Computed values

DFT-HSE06 run on orthorhombic InAsO3 (space group Pnma) finished: computed electronic band gap = 3.33 eV
DFT-r2SCAN run on NbMnSi (space group P-62m) finished: computed electronic band gap = 0.00 eV
DFT-HSE06 run on tetragonal strontium hydride iodide (space group P4/nmm) finished: computed electronic band gap = 4.09 eV
DFT-HSE06 run on orthorhombic ScRuSi (space group Pnma) finished: computed electronic band gap = 0.00 eV; vs experiment: band gap = 0 eV (a metal, no gap)
DFT-HSE06 run on triclinic Bi2FeGaO6 (space group P1) finished: computed electronic band gap = 3.34 eV
DFT-HSE06 run on cubic SrCu3Mn4O12 (space group Im-3) finished: computed electronic band gap = 1.39 eV
DFT-HSE06 run on Bi4SiTe7 (space group P-3m1) finished: computed electronic band gap = 0.76 eV
DFT-HSE06 run on trigonal PtThSe2 (space group P3m1) finished: computed electronic band gap = 0.20 eV